{"formula": "orthorhombic zirconium ruthenium phosphide ZrRuP", "sg": "Pnma, orthorhombic", "case": "-1% strain applied along the [001] axis", "xc": "DFT-r2SCAN", "mean atomic volume [A^3/atom]": 15.2}
{"formula": "TiMoCoAl", "sg": "Pmmm", "case": "+1.5% biaxial strain in the (010) plane", "xc": "PET-OMat-S (machine-learned potential)", "mean atomic volume [A^3/atom]": 14.3}
{"formula": "rhombohedral ordered Ge0.1Si0.9", "sg": "R3m, rhombohedral", "xc": "DFT-r2SCAN", "mean atomic volume [A^3/atom]": 20.3}
{"formula": "cubic gold bromide AuBr", "sg": "F-43m, cubic", "xc": "PBE+D3", "mean atomic volume [A^3/atom]": 29.2, "experiment": "AuBr (I41/amd): volume = 27.85 Å³/atom (diffraction)"}
{"formula": "monoclinic indium gallium aluminum phosphide InGaAlP3", "sg": "Cc, monoclinic", "xc": "DFT-PBE", "mean atomic volume [A^3/atom]": 22.5}
{"formula": "trigonal hafnium titanium vanadium nitride HfTiVN3", "sg": "P3m1, trigonal", "case": "under an applied pressure of 8 GPa", "xc": "DFT-r2SCAN", "mean atomic volume [A^3/atom]": 9.7}
{"formula": "tetragonal titanium selenide TiSe2", "sg": "P42/nmc, tetragonal", "case": "under an applied pressure of 2 GPa", "xc": "MACE-MPA-0 (machine-learned potential)", "mean atomic volume [A^3/atom]": 20.2, "experiment": "TiSe2 (P-3m1) at ambient pressure: volume = 21.60 Å³/atom (diffraction)"}
{"formula": "zinc-blende AlN", "case": "+0.8% equibiaxial strain in (110)", "xc": "MEAM (force field)", "mean atomic volume [A^3/atom]": 10.5, "experiment": "unstrained AlN (P63mc): volume = 10.43 Å³/atom (diffraction)"}